First-principles data

crystal	symmetry	system	experiment	method	result
tetragonal CsRbH2Br4	I422	lattice fixed to that of CsRbH2Cl4	-	HSE06	calculated smallest valence-to-conduction band gap at the same k-point 5.815 eV
tetragonal Cs2CdZrO4	I-4	-	-	HSE06	calculated smallest valence-to-conduction band gap at the same k-point 4.615 eV
monoclinic GeHfO4	P21/c	-	-	HSE06	calculated smallest valence-to-conduction band gap at the same k-point 4.447 eV
trigonal HfZr4S3Se7	P3m1	+1% [11-20] uniaxial strain	-	PBEsol0	calculated smallest valence-to-conduction band gap at the same k-point 2.174 eV
MgCdSSe	Pmm2	-	-	LDA (VWN)	calculated smallest valence-to-conduction band gap at the same k-point 1.401 eV
trigonal TlGa4AlP6	P3m1	-	-	SG4	calculated smallest valence-to-conduction band gap at the same k-point 0.733 eV
monoclinic CsRbAl2S4	C2	uniaxial strain ∥ [010]: -3%, transverse dimensions constant	-	HSE06	calculated smallest valence-to-conduction band gap at the same k-point 4.555 eV
tetragonal Cs2Na2Mg4SbAs3	I4mm	biaxially strained by -2.4% in the (001) plane	-	LDA	calculated smallest valence-to-conduction band gap at the same k-point 0.714 eV
trigonal MgCd2O3	P-3m1	biaxially strained by +0.75% in the (0001) plane	-	PBEsol	calculated smallest valence-to-conduction band gap at the same k-point 0.603 eV
InVO4	Cmcm	-	-	DD-RSH-CAM	calculated smallest valence-to-conduction band gap at the same k-point 6.406 eV
monoclinic Ge7Si	Cm	-	-	HISS+SOC	calculated smallest valence-to-conduction band gap at the same k-point 1.177 eV
tetragonal BeCd3Se4	I-42m	-	-	r2SCAN	calculated smallest valence-to-conduction band gap at the same k-point 1.583 eV
tetragonal YOF	P4/nmm	+3% shear strain between [110] and [001]	unstrained YOF (R-3m): band gap 7.2 eV (powder)	HSE06	calculated smallest valence-to-conduction band gap at the same k-point 6.883 eV
rhombohedral Pb4ZnS2Te3	R3m	-	-	HSE06	calculated smallest valence-to-conduction band gap at the same k-point 1.823 eV; reciprocal of the direction-averaged inverse hole effective mass 1.111 m_e
rhombohedral CaCd2ZnSe4	R3m	-	-	HSE06	calculated smallest valence-to-conduction band gap at the same k-point 1.778 eV
Rb2PoI6	I4/m	-	-	HSE06	calculated smallest valence-to-conduction band gap at the same k-point 2.628 eV
cubic AlIn3P4	P-43m	-3% [111] uniaxial strain	AlIn3P4 (alloy, P63mc): band gap 2.05 eV (nanostructure, 300 K, cathodoluminescence)	HSE06	calculated smallest valence-to-conduction band gap at the same k-point 1.971 eV
marcasite-type iron diselenide	Pnnm	biaxially strained by +2% in the (010) plane	-	HSE06	calculated smallest valence-to-conduction band gap at the same k-point 2.132 eV
CaP4	P21/c	-	-	WC	calculated smallest valence-to-conduction band gap at the same k-point 0.841 eV
tetragonal silver indium disulfide	-	biaxially strained by -3% in the (001) plane	unstrained AgInS2 (chalcopyrite, I-42d): band gap 1.87 eV (300 K)	LDA	calculated smallest valence-to-conduction band gap at the same k-point 0.367 eV
rhombohedral BaP2B2O7	R-3m	-	-	DD-PBE0	calculated smallest valence-to-conduction band gap at the same k-point 6.935 eV
rhombohedral Cs3Ag3P2	R-3m	-	-	SCAN0	calculated smallest valence-to-conduction band gap at the same k-point 2.974 eV
cubic Cs2Se (dicesium selenide)	Fm-3m	-	-	WC	calculated smallest valence-to-conduction band gap at the same k-point 2.692 eV
kesterite copper zinc tin selenide	I-4	at 1.5 GPa	Cu2ZnSnSe4 (kesterite, I-4) at ambient pressure: band gap 1.05 eV (300 K, direct)	evGW0@r²SCAN	calculated smallest valence-to-conduction band gap at the same k-point 0.294 eV